Computed values

According to HSE06, the In3P2As (100) surface (#119) (6.4 Å film) has a calculated smallest direct gap of 1.662 eV. According to PBE+D4, a two-dimensional crystal of 4H-gallium selenide (3 layers) has a calculated smallest direct gap of 1.236 eV. Measurements on GaSe (P63mc) find a band gap of 3.0 eV (film, 2 layers, 77 K, scanning tunnelling spectroscopy). According to PBE, the SnGe3 (11-20) surface (#156) (6.3 Å film, hydrogen-capped) has a calculated smallest direct gap of 1.679 eV. At the PBEsol level, the HfSi4C5 (100) surface (#82) (14.1 Å film) (remark: doubtful: the gap is so narrow that the bands may be crossed or inverted) shows a calculated smallest direct gap of 0.272 eV. At the HSE06@PBE level, the SiGe (0001) surface (#187) (6.5 Å film, hydrogen-capped) shows a calculated smallest direct gap of 1.916 eV. According to HSE06@PBE, PbSbO2Br (#107) has a calculated smallest direct gap of 3.095 eV. In experiments on PbSbO2Br (alloy, I4/mmm), the band gap is 2.67 eV (UV/Vis diffuse reflectance). At the HSE06 level, the SnGeO4 (001) surface (#14) (10.2 Å film) shows a calculated smallest direct gap of 2.582 eV. According to GLLB-SC, Zn2CdSSe2 (#8) has a calculated smallest direct gap of 1.938 eV. According to PBE, the WSiC2 (11-20) surface (#160) (6.2 Å film) (remark: doubtful: the gap is so narrow that the bands may be crossed or inverted) has a calculated smallest direct gap of 0.303 eV. At the HSE06@PBE level, the AlBN2 (010) surface (#8) (6.7 Å film) shows a calculated smallest direct gap of 3.376 eV. According to HSE06, the TiRbCsF6 (11-20) surface (#156) (12.1 Å film) has a calculated smallest direct gap of 6.631 eV. According to r2SCAN, the monoclinic silver telluride (010) surface (8.8 Å film) (remark: doubtful: the gap is so narrow that the bands may be crossed or inverted) has a calculated smallest direct gap of 0.408 eV. At the PBEsol level, tetragonal WO3 (P4/ncc) shows a calculated smallest direct gap of 1.066 eV. Experimentally, WO3 (P21/c) has a smallest direct gap of 3.5 eV (direct optical gap, photoelectrochemical). At the PBEsol level, α-quartz-type carbon dioxide shows a calculated smallest direct gap of 6.268 eV. According to PBE, the (100) surface of ZrTiO4 (Pmma) (3.9 Å film) has a calculated smallest direct gap of 3.186 eV. When bulk ZrTiO4 (alloy, Pbcn) is measured, the band gap is 3.65 eV (diffuse reflectance at room temperature). At the PW91 level, the hexagonal lanthana (0001) surface (6.0 Å film) shows a calculated smallest direct gap of 3.969 eV. When La2O3 (C-form, Ia-3) is measured, the optical gap is 5.6 eV (film, onset of strong absorption, UV absorption edge). At the r2SCAN level, the (001) surface of orthorhombic CaCl2 (Pnnm) (10.3 Å film) shows a calculated smallest direct gap of 5.790 eV. In experiments on bulk CaCl2 (Pnnm), the band gap is 10.5 eV (single crystal, XPS and quantum yield). According to r2SCAN, the Al2GaInP4 (11-20) surface (#160) (3.9 Å film) has a calculated smallest direct gap of 2.491 eV. At the HSE06@PBE level, Zn3MgO4 (#156) shows a calculated smallest direct gap of 2.997 eV. Measurements on Mg0.25Zn0.75O (alloy, wurtzite, P63mc) find a band gap of 3.8 eV (film, 300 K, optical absorption). At the PBEsol+D3(BJ) level, Al4GaP5 (#82) shows a calculated smallest direct gap of 1.954 eV. At the HSE06@PBE level, the ZnMgSe2 (11-20) surface (#160) (4.1 Å film) shows a calculated smallest direct gap of 3.644 eV. At the PBE+D3 level, a two-dimensional crystal of rhombohedral antimony triselenide (1 layer) shows a calculated smallest direct gap of 0.922 eV. Measurements on bulk Sb2Se3 (phase not stated) find a smallest direct gap of 1.17 eV (polycrystal, stoichiometric). At the HSE06@PBE level, the Zn2MgTe3 (11-20) surface (#156) (6.5 Å film) shows a calculated smallest direct gap of 2.785 eV. At the GLLB-SC level, the (10-10) surface of wurtzite CdS (P63mc) (10.9 Å film) shows a calculated smallest direct gap of 2.777 eV. Experiment gives bulk CdS (wurtzite, P63mc) a band gap of 2.45 eV. According to PBE, rock-salt SrTe (Fm-3m) has a calculated smallest direct gap of 2.391 eV. Experimentally, it has a smallest direct gap of 3.6 eV (optical spectroscopy). At the rev-vdW-DF2 level, the (010) surface of LiSbSe2 (P21/m) (14.4 Å film) shows a calculated smallest direct gap of 0.378 eV. At the PBEsol level, Hg2Zn3S4Se (R3m) shows a calculated smallest direct gap of 0.294 eV. At the LDA level, the Ge5SSe2Te2 (010) surface (#8) (6.0 Å film) (remark: doubtful: the cell's symmetry or starting geometry may have kept it from a lower structure) shows a calculated smallest direct gap of 0.774 eV. According to PBE, arsenopyrite-type RuSbTe has a calculated smallest direct gap of 0.772 eV. In the lab, RuSbTe (P21/c) shows a band gap of 0.5 eV. At the PBE0@PBE level, the (010) surface of CsBaI3 (Pnma) (5.2 Å film) shows a calculated smallest direct gap of 5.752 eV. According to PBE0@PBE, the AlGaAs2 (010) surface (#26) (13.8 Å film) has a calculated smallest direct gap of 2.572 eV. At the LDA level, a sheet of HfSnSe4 (C2/m) (2 layers) shows a calculated smallest direct gap of 0.817 eV.